First-principles data

According to DFT-PBEsol, Pb3SnSeTe2S in Pmm2 (+0.8% biaxial strain in the (001) plane) has a volume per atom of 30 Å³/atom.

At the DFT-PBEsol level, MgS4Te2Zn5 in No. 146 shows a photon energy at which the absorption coefficient reaches 10 μm⁻¹ of 3.087 eV, a R(589 nm) of 24.30 %, a refractive index at 589 nm of 2.942, an optical extinction coefficient at a wavelength of 589 nm of 0.078, a refractive index at 193 nm of 2.002 and an optical extinction coefficient at a wavelength of 193 nm of 2.184.

According to DFT (LDA), Ti2Se3Te in P-6m2 (+2.4% uniaxial strain along [0001], other dimensions held) has a computed VBM–CBM gap of 0.0 eV.

According to DFT (LDA), InN8Sc6Y in No. 12 ((001) plane strained biaxially by +3%) has a computed lowest direct band-gap energy E_dir of 0.329 eV.

According to DFT-PBEsol, LaZn3Al in I4mm (+1.6% uniaxial strain along [110], other dimensions held) has an electronic density of states near the Fermi level (within about 0.2 eV) of 0.444 states/eV per atom, an E_strained − E_unstrained of 1.598 meV per atom and a stress along the uniaxial loading direction (positive for tension) of 1.956 GPa.

According to PBEsol+DMFT, CuF6Rb in No. 148 (keeping the RbAuF6 lattice) has a maximum PM-phase persistent d-shell moment of 0.000 Bohr magnetons and a maximum equal-time d-shell moment of 1.104 Bohr magnetons.

At the HSE06@PBE level, AgCl6LaRb2 in No. 225 shows a computed lowest direct band-gap energy E_dir of 5.568 eV.

At the r2SCAN+D3(BJ) level, MgO3Sn in No. 99 (keeping the MgTiO3 lattice) shows an average nearest-neighbor distance ⟨dNN⟩ of 1.968 Å and a mean distance d_avg of the 5 nearest atoms from the Sn site of 1.962 Å.

According to MACE-MPA-0 (machine-learned potential), CsAlCl2Br2 in R3m has a volume per atom of 31 Å³/atom.

At the SCAN level, BaCrLi2O4 in No. 121 (keeping the Li2SrCrO4 lattice) shows a magnetic moment of 0.2 μB/atom.

According to DFT-r2SCAN, Cr3Fe3Ge2 in No. 155 (keeping the Cr3Mo3Ge2 lattice) has a magnetic moment of 0.8 μB/atom.

At the HSE12 level, BaBrHO in No. 186 (keeping the SrHOBr lattice) shows a computed VBM–CBM gap of 6.7 eV.

At the DFT-HSE06 level, BP4Sc3 in No. 160 shows a computed lowest direct band-gap energy E_dir of 1.743 eV.

At the DFT (LDA) level, Al2Fe3Si in No. 164 (remark: doubtful) shows a volume per atom of 11 Å³/atom.

According to GFN1-xTB (tight binding), Nb2S6W in No. 187 (under 1 GPa) (remark: doubtful: it relaxed to a cell whose proportions differ from the given one's by over 8%) has a volume per atom of 16 Å³/atom.

According to rev-vdW-DF2, HfSnTaTe6 in No. 156 (uniaxially strained by -3% along [1-100]) has an electronic density of states near the Fermi level (within about 0.2 eV) of 0.621 states/eV per atom, an E_strained − E_unstrained of 4.542 meV per atom and a stress along the uniaxial loading direction (positive for tension) of -1.570 GPa.

According to DFT-HSE06, Au3Ti2 in No. 63 (keeping the Ti2Pd3 lattice) has a computed VBM–CBM gap of 0.0 eV.

According to DFT-PBEsol, Ti8Fe6IrRh in I4/mmm has an electronic density of states near the Fermi level (within about 0.4 eV) of 0.764 states/eV per atom, a spin polarisation near the Fermi level of 17.78 %, a Hill shear modulus of 79.52 GPa, a Hill Young's modulus EH of 211.9 GPa, a C11 of 310.4 GPa and a C12 of 151.9 GPa.

According to DFT-r2SCAN, Ba2Sb2Sn in No. 71 has an electronic density of states near the Fermi level (within about 0.2 eV) of 0.373 states/eV per atom.

According to DFT-PBEsol, InNiPdSn in No. 99 (-3.6% axial strain along [001] at fixed cross-section) has an electronic density of states near the Fermi level (within about 0.2 eV) of 0.358 states/eV per atom, a mean Fermi velocity ⟨vF⟩ of 6.801 10⁵ m/s, an E_strained − E_unstrained of 17.30 meV per atom and a stress along the uniaxial loading direction (positive for tension) of -9.435 GPa.

According to DFT-PBEsol, CuF5Zn in No. 12 has a ΔHf of -1.7 eV/atom.

At the DFT-PBEsol level, In4IrPt3Sr2 in No. 115 (under 1.5 GPa) shows a computed VBM–CBM gap of 0.0 eV.

At the r2SCAN+D3(BJ) level, rhombohedral Sb2Te3 shows a volume per atom of 33 Å³/atom. When it is measured, the volume is 31.97 Å³/atom (302 K, diffraction).

At the N12 level, Ge7S2SeTe4 in R3m (remark: doubtful: it includes the strain energy of another functional's geometry) shows a ΔHf of -0.1 eV/atom.